Computed values

Within LDA+U, Ba2CuNiO4 in C2/m, No. 12 ((001) plane strained biaxially by -2%) is found to have a largest spin moment on one atom of 0.577 μB. Within r2SCAN, NaLaVO4 in P4/nmm, No. 129 (-0.75% axial strain in the [001] direction) (remark: not the ground state) is found to have a largest spin moment on one atom of 0.766 μB, an energy relative to the unstrained cell of 0.194 meV/atom and a uniaxial stress, positive in tension of -0.647 GPa. Within HSE06, NiWO4 in P2/c, No. 13 ((100) plane strained biaxially by +1.5%) (remark: not the ground state) is found to have a largest spin moment on one atom of 1.762 μB, an energy relative to the unstrained cell of 4.171 meV/atom and a mean in-plane stress, positive in tension of 4.216 GPa. When unstrained NiWO4 (P2/c) is measured, the ordered moment is 2.25 μB (single crystal, for Ni, single-crystal neutron diffraction). BaMnWO6 in P312, No. 149 (-1% axial strain in the [11-20] direction) was studied in HSE06, where its largest spin moment on one atom equals 2.757 μB, its energy relative to the unstrained cell equals 0.702 meV/atom and its uniaxial stress, positive in tension equals -1.546 GPa. Rb2MoH4Br2 in I4/mmm, No. 139 was studied in HSE06, where its largest spin moment on one atom equals 1.838 μB. MnGa2S4 in I-4, No. 82 ((001) plane strained biaxially by -3%) was studied in HSE06, where its largest spin moment on one atom equals 4.447 μB, its energy relative to the unstrained cell equals 6.639 meV/atom and its mean in-plane stress, positive in tension equals -1.647 GPa. Within sX-LDA, CdNiC2O6 in R-3, No. 148 is found to have a largest spin moment on one atom of 1.838 μB. Ce3GaN in Pm-3m, No. 221 was studied in PBEsol+SOC, where its largest spin moment on one atom equals 0.483 μB and its largest orbital moment on one atom, in size equals 0.246 μB. Within SCAN+rVV10, MgVI4 in R-3m (+1.2% uniaxial strain along [11-20]) is found to have a largest spin moment on one atom of 2.683 μB. Within HISS, FeC2N2S2 in C2/m, No. 12 (remark: not the ground state) is found to have a largest spin moment on one atom of 3.494 μB. As measured, it has an ordered moment of 4.95 μB (for Fe, 10 K, neutron powder diffraction). Within WC, MnTiF6 in Fm-3m is found to have a largest spin moment on one atom of 4.426 μB. VRuTaO6 in P4_2nm, No. 102 was studied in PBEsol, where its largest spin moment on one atom equals 0.154 μB. Within AM05, Ba2LaRuO6 in P-1, No. 2 (P = 4 GPa) (remark: not the ground state) is found to have a largest spin moment on one atom of 1.931 μB. As measured, Ba2LaRuO6 (P-1) at ambient pressure has an ordered moment of 1.96 μB (powder, for Ru, neutron diffraction). Within HSE06, CrTiSi3C5 in P3m1, No. 156 ((0001) plane strained biaxially by +0.5%) is found to have a largest spin moment on one atom of 2.116 μB, an energy relative to the unstrained cell of 0.789 meV/atom and a mean in-plane stress, positive in tension of 2.291 GPa. SrNi4O8 in R-3m, No. 166 was studied in r2SCAN, where its largest spin moment on one atom equals 1.671 μB. Sr2MnPbTe4 in P2/m, No. 10 (in the Sr2CaPbTe4 lattice) was studied in optB88-vdW, where its largest spin moment on one atom equals 4.353 μB.